{"compound": "KCa₁₃Sb₇", "space_group": "P4/nmm", "method": "r2SCAN+rVV10", "formation energy [eV/atom]": -1.02}
{"compound": "CsRb₂SeF", "space_group": "Pna2₁", "method": "r2SCAN", "density [g/cm^3]": 3.94, "ΔE vs. competing phases [meV per atom]": 17, "atomization energy per atom [eV/atom]": 3.01}
{"compound": "TlLaCu₆Al₈O₂₄", "space_group": "Pm3̄", "system": "neutral V_O center, μ_O at the O-rich limit", "method": "r2SCAN", "formation energy E_f [eV]": 2.54}
{"compound": "CaGa₂Sb₂", "space_group": "R3̄m", "method": "r2SCAN", "shear modulus G [GPa]": 31, "tensile modulus [GPa]": 76}
{"compound": "Hf₄AgB₆Bi", "space_group": "P3m1", "method": "PBEsol", "B0 [GPa]": 159}
{"compound": "(101̄3) Ti₃Mo₂GeC₄ surface", "space_group": "P6₃/mmc", "method": "PBEsol", "γ_surf [J/m2]": 2.38}
{"compound": "2H-WS2", "space_group": "P63/mmc", "method": "r2SCAN+D4", "density [g/cm^3]": 7.53, "ΔE vs. competing phases [meV per atom]": -921, "expt.": "density 7.5 g/cm³ (hexagonal, 298 K)"}
{"compound": "KLi₂Sb", "space_group": "Fm3̄m", "method": "r2SCAN+rVV10", "calculated band gap Eg [eV]": 1.84}
{"compound": "Mo₈Ge₈Si₇As", "space_group": "I4mm", "method": "r2SCAN", "formation energy [eV/atom]": -0.24}
{"compound": "Sc₆Os₆AuGa₁₆", "space_group": "Fm3̄m", "method": "r2SCAN", "net magnetization [Bohr magnetons per atom]": 0.00}
{"compound": "Al₄GeP₃", "space_group": "P4̄m2", "method": "PBEsol", "shear modulus G [GPa]": 37, "tensile modulus [GPa]": 95}
{"compound": "Ti4WC4N", "space_group": "Cmcm", "method": "r2SCAN", "formation energy [eV/atom]": -1.04}
{"compound": "Tl₃₁Bi(P₂O₇)₈", "space_group": "P1", "method": "HSE06", "calculated band gap including spin-orbit coupling [eV]": 1.75}
{"compound": "V₂O₅", "space_group": "C2/m", "method": "r2SCAN+D4", "V/N [A^3/atom]": 13.5, "expt.": "V2O5 (Pmmn): volume 12.65 Å³/atom (diffraction)"}
{"compound": "Ti6Ru6OsAl", "space_group": "C2/m", "system": "(31-1) surface", "method": "r2SCAN", "γ_surf [J/m2]": 3.10}
{"compound": "Nb₄Tl₂C₃", "space_group": "P3̄m1", "method": "r2SCAN+rVV10", "formation energy [eV/atom]": -0.46}
{"compound": "(021) La₂Ni₃Ge₅ surface", "space_group": "Ibam", "system": "spin-restricted", "method": "r2SCAN", "γ_surf [J/m2]": 1.13}
{"compound": "LiRh₃Ga₂", "space_group": "Cmmm", "system": "neutral V_Ga center", "method": "r2SCAN", "M_tot(with vacancy) − M_tot(pristine) [μB]": 0.00}
{"compound": "Mg₂FeTi₃N₆", "space_group": "P2/m", "method": "r2SCAN", "V/N [A^3/atom]": 9.7}
{"compound": "SrLaPTe", "space_group": "R3m", "method": "HSE06+D3", "V/N [A^3/atom]": 30.5}
{"compound": "TbNiAl2", "space_group": "Cmcm", "method": "r2SCAN", "remark": "4f moments left out", "net magnetization [Bohr magnetons per atom]": 0.00, "expt.": "saturation moment per atom 1.755 μB (polycrystal, 2 K, isothermal magnetization)"}
{"compound": "CuAu-ordered CuGaS₂", "space_group": "P4̄m2", "method": "r2SCAN+rVV10", "net magnetization [Bohr magnetons per atom]": 0.00}
{"compound": "Gd3Lu4ScH8O8", "space_group": "P-4", "method": "r2SCAN", "density [g/cm^3]": 7.99, "ΔE vs. competing phases [meV per atom]": 22, "atomization energy per atom [eV/atom]": 5.54}
{"compound": "CoAlGeO₅", "space_group": "Cc", "system": "spin-restricted", "method": "r2SCAN", "B0 [GPa]": 241}
{"compound": "CsAg2I3", "space_group": "Pnma", "method": "PBE0", "formation energy [eV/atom]": -0.87}
{"compound": "Sc₆WO₁₂", "space_group": "R3̄", "method": "r2SCAN", "formation energy [eV/atom]": -3.56, "expt.": "formation enthalpy -6577.2 kJ/mol, or -3.5878 eV/atom"}
{"compound": "Ga₁₁ZrO₁₈", "space_group": "Cm", "method": "r2SCAN", "formation energy [eV/atom]": -2.16}
{"compound": "Sc₅Bi₃", "space_group": "P6₃/mcm", "method": "r2SCAN+rVV10", "V/N [A^3/atom]": 24.0}
{"compound": "Ti3N", "space_group": "P63/mmc", "system": "(20-21) surface", "method": "r2SCAN", "γ_surf [J/m2]": 2.21}
{"compound": "Cd2TeO5", "space_group": "Cmcm", "system": "(100) surface", "method": "r2SCAN", "γ_surf [J/m2]": 0.76}
{"compound": "(001) Sm₃Er₂Pt₂Pb surface", "space_group": "I4̄2m", "method": "r2SCAN", "γ_surf [J/m2]": 0.94}
{"compound": "PtBe", "space_group": "P213", "system": "(111) surface", "method": "r2SCAN", "γ_surf [J/m2]": 1.91}